Computed values

Calculations on Bi3SbS4Br4 (space group P1) with HSE06+D3(BJ) yield a bulk modulus K of 27 GPa.
With SevenNet-l3i5 (machine-learned potential), we obtain for W3Pt6CoCu2 (space group Cmmm) a bulk modulus K of 238 GPa.
Calculations on CrO₂Sn (space group P6₃/mmc, hexagonal) with DFT (PBEsol) yield a bulk modulus K of 146 GPa.
Calculations on ordered NaIn₀.₅Ga₀.₅S₂ (space group I4̄, tetragonal) with DFT (PBEsol) yield a bulk modulus K of 32 GPa.
Calculations on AlGa₄Sr (space group P6/mmm, hexagonal) with DFT (PBEsol) yield a bulk modulus K of 55 GPa.
Calculations on Hg₃SSeTe (space group P3m1, trigonal) with PET-OMat-S (machine-learned potential) yield a bulk modulus K of 40 GPa.
Calculations on MoS₆Sn₂ (space group R3̄, rhombohedral) with rVV10 yield a bulk modulus K of 41 GPa.
Calculations on ordered Mg₀.₂₅Hg₀.₅Zn₀.₂₅Se (space group R3m, rhombohedral) with DFT (PBEsol) yield a bulk modulus K of 52 GPa.
With DFT (LDA), we obtain for InSc₂Zr (space group P4/mmm, tetragonal) a bulk modulus K of 82 GPa.
Calculations on ordered ZrSiSe₀.₅S₀.₅ (space group P4mm, tetragonal) with PET-OMAD-S (machine-learned potential) yield a bulk modulus K of 118 GPa.
Calculations on C₄Hf₃Ta (space group Cmmm, orthorhombic) with MACE-MPA-0 (machine-learned potential) yield a bulk modulus K of 313 GPa.
With DFT (PBEsol), we obtain for C₂N₂TaZr₃ (space group P6̄m2, hexagonal) a bulk modulus K of 271 GPa.
With DFT (PBEsol), we obtain for ordered Ga₀.₆Al₀.₄P₀.₆Sb₀.₄ (space group R3m, rhombohedral) a bulk modulus K of 67 GPa.
Calculations on ScTiW4 (space group F-43m) with BEEF-vdW yield a bulk modulus K of 197 GPa.
Calculations on L10 NiPd (space group P4/mmm, tetragonal) with EAM (force field) yield a bulk modulus K of 155 GPa.
Calculations on PPtRu (space group F4̄3m, cubic) with SOGGA yield a bulk modulus K of 274 GPa.
With HSEsol, we obtain for Ag₂CaSn₃ (space group P6/mmm, hexagonal) a bulk modulus K of 60 GPa.
With DFT (PBEsol), we obtain for Sr2ZnS2F2 (space group P-4m2) a bulk modulus K of 65 GPa.
With MACE-MPA-0 (machine-learned potential), we obtain for Cu₃TaTi₂ (space group P2/m, monoclinic) a bulk modulus K of 130 GPa.
With DFT (PBEsol), we obtain for PdSi2 (space group Fm-3m) a bulk modulus K of 146 GPa.
With DFT (PBEsol), we obtain for In5PN2Sb2 (space group C2/m) a bulk modulus K of 73 GPa.
Calculations on NbRuSi (space group P6̄m2, hexagonal) with rev-vdW-DF2 yield a bulk modulus K of 226 GPa.
With DFT (r2SCAN), we obtain for FeSi (space group Pm3̄m, cubic) (at 3 GPa) a bulk modulus K of 284 GPa. As measured, FeSi (Pm-3m) has a bulk modulus of 225 GPa (powder, experimental equation of state to 67 GPa).
Calculations on Hg₄Mg₂S₅Se (space group Cm, monoclinic) with DFT (PBEsol) yield a bulk modulus K of 57 GPa.